| compound | space group | case | method | mean atomic volume [Å3/atom] | experiment |
|---|---|---|---|---|---|
| ZrWCoSi2 | I-4m2 | - | MACE-MPA-0 (machine-learned potential) | 15.4 | - |
| Ag2VPO6 | C2/m | +1% biaxial strain in the (100) plane | r2SCAN | 12.3 | unstrained Ag2VPO6 (C2/m): volume = 12.33 Å³/atom (diffraction) |
| C3 N1 P2 Rh1 Sr3 | Pm, #6 | - | HSE06 | 21.6 | - |
| tantalum niobium nitride (TaNbN) | P4/nmm, #129 | - | PET-OMat-S (machine-learned potential) | 13.4 | - |
| FePt₃Pd₃ intermetallic | Cm, #8 | - | PET-OMat-S (machine-learned potential) | 14.7 | - |
| Al3 Ir4 Mg1 Rh4 Zn4 | P4̄2m, #111 | - | PET-OMAD-S (machine-learned potential) | 13.4 | - |
| Nb | Im3̄m, #229 | -1.6% biaxial strain in the (110) plane | MACE-MPA-0 (machine-learned potential) | 18.2 | unstrained Nb (Im-3m): volume = 18.07 Å³/atom (diffraction) |
| MnNi₇ intermetallic | Fm3̄m, #225 | at 8 GPa | MEAM (force field) | 10.7 | - |
| lutetium scandium antimonide (Lu₃ScSb₄) | Pm3̄m, #221 | +1.5% uniaxial strain along [111] | r2SCAN | 27.5 | - |
| La2S2Te | Immm | - | PET-OMat-S (machine-learned potential) | 36.2 | - |
| AlIn2Sb3 | Imm2 | - | r2SCAN | 26.8 | - |
| orthorhombic BaSiO₃ | - | -3.6% biaxial strain in the (100) plane | PBEsol | 15.0 | - |
| HfTiTl₄Al₆ intermetallic | I4̄2m, #121 | - | r²SCAN+D3(BJ)-ATM | 20.4 | - |
| Mg5 Se4 Te1 | I4/m, #87 | - | PET-OMAD-S+D3(BJ) (machine-learned potential) | 20.4 | - |
| 9R-BaRuO₃ | R3̄m, #166 | +1% biaxial strain in the (0001) plane | PBEsol | 13.6 | unstrained BaRuO3 (R-3m): volume = 13.78 Å³/atom (diffraction) |
| barium europium titanium oxide (Ba₃EuTi₄O₁₀) | I4/mmm, #139 | - | HSE06 | 14.0 | - |
| copper oxide (CuO₂) | P4₂/mnm, #136 | - | LDA | 9.1 | CuO2 (Fmmm): volume = 18.93 Å³/atom (diffraction) |
| Al3B5N8 | P-6m2 | at 2 GPa | r²SCAN+D3(BJ) | 10.8 | - |
| LaY₂Co₄In₂ intermetallic | C2/m, #12 | - | r2SCAN | 20.9 | - |
| S5 Sn3 Te3 Ti1 | P3m1, #156 | - | r²SCAN+D3(BJ) | 25.5 | - |
| strontium titanium iron oxide (Sr₃TiFe₂O₉) | P4/mmm, #123 | -0.8% uniaxial strain along [110] | PBEsol | 11.2 | - |
| YFe₂ intermetallic | Fd3̄m, #227 | - | PET-OMat-S (machine-learned potential) | 15.8 | - |
| Pd₃CoPtNi₇ intermetallic | Pmm2, #25 | - | r2SCAN | 12.2 | - |
| vanadium copper germanide (VCu₂Ge) | I4/mmm, #139 | -2% uniaxial strain along [110] | SevenNet-0 (machine-learned potential) | 13.1 | - |